First-principles data

| formula | space group | case | functional | remark | result | lab value |
|---|---|---|---|---|---|---|
| rock-salt ZnO | Fm-3m | Ag substituting for Zn, 1 in 16 | vdW-DF2 | - | theoretical energy of the lowest unoccupied state relative to the highest occupied state 0.000 eV | - |
| Ca2RuH6(111) slab | Fm-3m | slab thickness = 12.3 Å | HSE12s | doubtful: it includes the strain energy of another functional's geometry | surface formation energy 0.56 J m⁻² | - |
| Ir2Ni5Ga | Fmmm | Zn substituting for Ga, 1 in 4 | r2SCAN meta-GGA | - | unit-cell parameter a 5.175 Å; cell length b 7.124 Å; unit-cell parameter c 10.27 Å; mean dopant–neighbour distance over the 12 closest atoms 2.567 Å; per-atom volume change ΔV/V_0 -0.093 % | - |
| Ag2Cu2TeO6 | - | (010) film, about 9 Å thick (on the ordered crystal's own axes) | HSE06 hybrid DFT | not the ground state | magnetization M 0.18 μB per atom | - |
| Fe2Al3Si | Fd-3m | Ge(Si), 1-in-4 replacement | DFT (PBEsol) | - | density of states N(E) averaged over approximately E_F ± 0.4 eV 0.602 states/eV per atom | - |
| Y2Ge3N4O3(100) slab | P-421m | slab thickness = 11.7 Å | MACE-MPA-0 (machine-learned potential) | - | surface formation energy 1.62 J m⁻² | - |
| nickel tungstate | C2/m | - | DFT (PBEsol) | - | maximum local spin moment 1.537 μ_B | NiWO4 (P2/c): ordered moment 2.25 μB (for Ni, by neutron diffraction, on a single crystal) |
| BaZnBiSb(100) slab | I4/mmm | slab thickness = 9.1 Å | DFT (PBEsol) | - | surface formation energy 0.49 J m⁻² | - |